Ti2SiPb [P-6m2], -1.5% biaxial strain in the (0001) plane by PET-OMat-S (machine-learned potential) => atomic volume 20 Å³ per atom
orthorhombic Nb₄Ta₂AsP₅ [No. 44], -1.5% (001) biaxial strain by PET-OMAD-S (machine-learned potential) => atomic volume 16 Å³ per atom
tetragonal Al₂MnReSi₂ [No. 115] by PET-OMat-S (machine-learned potential) (remark: not the ground state) => atomic volume 15 Å³ per atom
rhombohedral GaBi₂ScO₆ [No. 146], [0001] axis strained uniaxially by -1.5% by PBEsol => atomic volume 13 Å³ per atom
hexagonal Ta₅N₆ [No. 193], [11-20] axis strained uniaxially by +0.5% by PET-OMAD-S (machine-learned potential) => atomic volume 11 Å³ per atom [experimental value: unstrained Ta5N6 (P63/mcm): volume = 10.92 Å³/atom (diffraction)]
tetragonal Ga₄P₂AsSb [No. 111] by PBE => atomic volume 24 Å³ per atom
δ-SnAu [No. 194] by r2SCAN => atomic volume 23 Å³ per atom [experimental value: volume = 22.35 Å³/atom (diffraction)]
Ba2AsTaO6 [Pmm2] by PBEsol => atomic volume 14 Å³ per atom
rhombohedral Al₄GaIn₃O₁₂ [No. 146] by PBEsol => atomic volume 10 Å³ per atom
InGa4AlP6 [P3m1] by r2SCAN => atomic volume 21 Å³ per atom
tetragonal WSnO₅ [No. 107], 4 GPa by PBE => atomic volume 18 Å³ per atom
GeSb2Se4 [I-4m2], at 1.5 GPa by LDA => atomic volume 24 Å³ per atom
Cd2SSe [P4/mmm], -0.8% uniaxial strain along [001] by PBEsol => atomic volume 21 Å³ per atom
tetragonal MoW₃O₁₂ [No. 75] by PET-OMat-S (machine-learned potential) => atomic volume 14 Å³ per atom
orthorhombic WHfO₄ [No. 65], -0.5% (001) biaxial strain by PBE => atomic volume 12 Å³ per atom
orthorhombic AlGa₄P₅ [No. 44] by GFN1-xTB (tight binding) => atomic volume 22 Å³ per atom
monoclinic Sn₃GeSi₈ [No. 8], [010] axis strained uniaxially by +2% by PET-OMAD-S (machine-learned potential) => atomic volume 24 Å³ per atom
IrPt2NiSi4 [Pm] by PET-OMat-S (machine-learned potential) => atomic volume 14 Å³ per atom
2H-CuGaO2 [P63/mmc] by PBEsol => atomic volume 11 Å³ per atom [experimental value: CuGaO2 (R-3m): volume = 11.32 Å³/atom (diffraction)]
hexagonal Li₂NF [No. 187] by PBEsol => atomic volume 9 Å³ per atom
monoclinic Cd₄S₃Se [No. 6] by r2SCAN => atomic volume 26 Å³ per atom
rorisite (CaFCl), 5 GPa by r²SCAN+rVV10 => atomic volume 16 Å³ per atom [experimental value: CaFCl (P4/nmm) at ambient pressure: volume = 17.23 Å³/atom (diffraction)]
tetragonal Al₃P₂As [No. 119] by LDA => atomic volume 21 Å³ per atom
tetragonal ZnMgO₂ [No. 115], +0.5% (001) biaxial strain by WC => atomic volume 12 Å³ per atom
tetragonal VNbO₄ [No. 119], 5 GPa by PBEsol => atomic volume 11 Å³ per atom
trigonal AlGaIn₂N₄ [No. 156] by PBEsol => atomic volume 13 Å³ per atom
hexagonal LiRb₅Se₃ [No. 189], 2 GPa by PET-MAD-S 1.6 (machine-learned potential) => atomic volume 34 Å³ per atom
monoclinic ZnHg₂SSe₂ [No. 8] by LDA => atomic volume 25 Å³ per atom
alpha-PbO2-type titanium dioxide, [001] axis strained uniaxially by +0.5% by LDA => atomic volume 10 Å³ per atom [experimental value: unstrained TiO2 (P42/mnm): volume = 10.38 Å³/atom (diffraction)]
MoSi2-type Au₂Al [No. 139] by CHGNet 0.3.0 (machine-learned potential) => atomic volume 17 Å³ per atom
hexagonal gallium nitride (GaN) [No. 187] by optB88-vdW => atomic volume 14 Å³ per atom [experimental value: GaN (P63mc): volume = 11.52 Å³/atom (diffraction)]
Na2CdFeF7 [Imma] by PBE+U => atomic volume 15 Å³ per atom